DFT results

Crystal & Symmetry & System & Functional & Remark & Result & measured \\
\hline
monoclinic Rb2HfBr4I2 & C2/m, No. 12 & - & AM05 & doubtful & orientationally averaged effective hole mass (harmonic average) 2.501 m_e & - \\
hexagonal MoN (molybdenum mononitride) & P6_3/mmc, No. 194 & +2.4% biaxial strain in the (10-10) plane & rev-vdW-DF2 & - & calculated band gap E_g 0.00 eV & unstrained MoN (hexagonal, ordered, P63mc): band gap = 0 eV (a metal, no gap) \\
rhombohedral GaSb3Se4Te2 & R3m, No. 160 & +1.6% biaxial strain in the (0001) plane, other dimensions held & optB88-vdW & - & calculated band gap E_g 0.00 eV & - \\
Ir (iridium) & - & - & r²SCAN & - & V/N 14.3 Å^3/atom & volume = 14.15 Å³/atom (diffraction) \\
hexagonal Mg3Cu2Ag3 & P-62m, No. 189 & - & SevenNet-0 (machine-learned potential) & - & Voigt–Reuss–Hill shear modulus 24.19 GPa; Young's modulus E in the Hill approximation 65.05 GPa; elastic constant C11 120.0 GPa; elastic constant C12 62.13 GPa; elastic constant C13 52.92 GPa; elastic constant C33 75.88 GPa & - \\
HfAgPtPd & Pmmm & - & GGA-PBEsol & - & enthalpy of formation -0.56 eV per atom & - \\
Zn2SSe & P-4m2 & at 4.5 GPa & r2SCAN0 & - & calculated lowest direct bandgap 3.938 eV & - \\
BaAgAuTe2 & Cmme & - & DFT-LDA & doubtful: it includes the strain energy of another functional's geometry & enthalpy of formation -0.62 eV per atom & - \\